First-principles data

We ran r2SCAN+rVV10 on Cu2HgSiSe3S (Pmn21) and found that its surface energy weighted by Wulff facet area fractions is 0.43 J/m^2, its largest {hkl} Wulff area fraction is 36 %, its degree of flatness of the equilibrium particle shape is 1.48 and its formation energy of a 5 nm nanoparticle is -0.299 eV/atom.

We ran HSE06+D3 on Au(NO2)(NO3)4 (P21/c) and found that its theoretical minimum direct energy gap is 3.86 eV, its theoretical Eg (with SOC) is 3.83 eV, its density is 3.12 g/cm^3 and its energy above the convex hull of competing phases is -26 meV per atom.

We ran r2SCAN on hydrogen in an interstitial position in AgTe5 (Cmcm) and found that its binding energy for single-H insertion is -0.50 eV, its excess volume of the cell with one added H atom over the pristine cell is 25.8 Å^3 and its change in total magnetic moment of the cell on adding one H atom is 0.00 Bohr magnetons.

When the (105) surface of Mg5Se4S (Immm) is calculated with r2SCAN+rVV10, the E_vac − E_VBM is 5.65 eV.

When Gd8Nb7VO32 (C2) is calculated with r2SCAN, the density is 6.74 g/cm^3, the energy above the convex hull of competing phases is 8 meV per atom and the cohesive energy Ec is 6.98 eV/atom.

When Hg3BeSe4 (I-42m) is calculated with a search for surface states (r2SCAN) (remark: may differ on a face or cut of like energy), the theoretical extension of empty surface states into the gap from the conduction band edge is 0.00 eV, the theoretical energy by which filled surface states extend into the bandgap is 0.00 eV and the theoretical portion of the bandgap spanned by surface states is 0.00 eV.

When Ag2BeSiSe4 (I-4) is calculated with r2SCAN+rVV10, the modulus of rigidity (G) is 16 GPa and the E-modulus is 44 GPa.

We ran r2SCAN+rVV10 on CsCu2Se3 (Cmcm) and found that its modulus of rigidity (G) is 11 GPa and its E-modulus is 30 GPa.

We ran r2SCAN+rVV10 on a neutral vacancy on the copper sublattice in AgCuHgGeTe4 (I-4) (Cu-rich) and found that its ΔEf is 0.29 eV.

We ran r2SCAN on LaP2 (Cc) and found that its modulus of rigidity (G) is 43 GPa and its E-modulus is 106 GPa.

When the (301) surface of ScPtSi2 (Pnma) is calculated with r2SCAN, the E_vac − EF is 4.28 eV.

When β-MoNi4 is calculated with r2SCAN, the bulk modulus B0 is 249 GPa.

We ran G0W0 from r2SCAN on Al4C2SeS (I-4) (start: r²SCAN) and found that its lowest direct Eg^QP (G0W0 from r2SCAN) is 2.72 eV and its smallest vertical gap minus band gap by single-shot GW on r2SCAN orbitals is 0.00 eV.

When ZnInAlTe4 (I-4) is calculated with HSE06, the theoretical bandgap is 1.88 eV.

We ran r2SCAN on NaBS2 (R-3c) and found that its mean atomic volume is 20.4 Å3/atom. Experiment gives it a volume of 20.65 Å³/atom (diffraction).

We ran r2SCAN on Fe2InO4 (C2/m) and found that its mean atomic volume is 11.8 Å3/atom.

When the (10-12) surface of LuYO3 (P6_3/mmc) is calculated with r2SCAN, the surface energy σ is 1.38 J/m^2.

We ran G0W0 with spin-orbit coupling on HgCd2O3 (R-3m) and found that its theoretical bandgap is 1.32 eV.

We ran LDA on Sr2AgScO4 (P4/mmm) and found that its density is 5.10 g/cm^3 and its energy above the convex hull of competing phases is 101 meV per atom.

When RuSi15C16 (Cm) is calculated with r2SCAN, the density is 3.53 g/cm^3, the energy above the convex hull of competing phases is 134 meV per atom and the cohesive energy Ec is 6.36 eV/atom.

When the (11-21) surface of CaCdPb (P-62m) (another cut) is calculated with r2SCAN, the surface energy σ is 0.70 J/m^2.

We ran r2SCAN+rVV10 on (NH4)2C4O6N8·2H2O (P-1) and found that its bulk modulus B0 is 23 GPa.

When a neutral Ca vacancy in CaPtZn2 (Cmcm) (Ca-rich) is calculated with r2SCAN, the ΔEf is 2.51 eV.

We ran r2SCAN on Fe53As (R32) and found that its density is 7.62 g/cm^3, its energy above the convex hull of competing phases is 140 meV per atom, its cohesive energy Ec is 4.50 eV/atom and its Fermi-level density of states is 0.54 per eV per atom.